Mg3NiO4 [Pm-3m, No. 221] | HSE06 | Young's modulus in HSE06 311 GPa | shear modulus 128.7 GPa | bulk modulus 178 GPa | shear modulus of the softest plane and direction 114.6 GPa
Cs2(N3)Cl (001) surface [P4/mbm, No. 127] | r²SCAN+rVV10 | surface energy 0.35 J/m2
Ti2V3C4 (31-2) surface [C2/m, No. 12] | r2SCAN | surface energy 1.81 J/m2
orthorhombic lithium magnesium nitride | HSE06 | calculated band gap 3.48 eV [measured: LiMgN (alloy, Fm-3m): band gap 3.2 eV (photoacoustic spectroscopy)]
Al4SnO7 [Pmn21] | DD-r²SCANH with spin-orbit coupling | excess of the least direct gap over the band gap by DD-r2SCANH 0.40 eV
sodium tetratitanate [C2/m, No. 12] | r²SCAN+DMFT at 600 K | share of one kind of magnetic ion in the states at the poorer edge of the gap by DMFT 0.00 %
TiCo7 [Fm-3m] | r2SCAN | largest atomic moment 2.05 μB | magnetisation 1.36 T | size of the spin polarisation at Fermi level 71 % | lead of parallel spins over the best other order 123 meV per magnetic atom
ScVO3 [R-3, No. 148] | r²SCAN+U | bulk modulus 203 GPa
Li2MgH4 [Pbam] | the RPA on a reaction (on r²SCAN's orbitals) | energy to give off H2 by the RPA 0.73 eV per molecule
Sr3Hf2O7 [Ccce, No. 68] | G0W0@r²SCAN (with r²SCAN's spin-orbit coupling added) | calculated least direct gap by G0W0 with spin-orbit coupling 6.20 eV | calculated excess of the least direct gap over the band gap by G0W0 with spin-orbit coupling 0.01 eV
Ta2Ni2Be15 [R-3m, No. 166] | r2SCAN | bulk modulus 163 GPa
Cs2K4Co2O5 [P42/mnm] | r²SCAN+rVV10 | formation energy -1.40 eV/atom
RbScO2 [R-3m, No. 166] | r2SCAN | volume 14.7 Å³/atom [measured: RbScO2 (P63/mmc): volume 14.63 Å³/atom (diffraction)]
CuHgSe2 [I-42d, No. 122] | r2SCAN | shear modulus 14 GPa | Young's modulus 38 GPa
Lu3AlO6 [R-3], (11-23) surface | r2SCAN | surface energy 1.49 J/m2
In2GeI8 [C2/m, No. 12] | r²SCAN+rVV10 | magnetic moment 0.00 μB/atom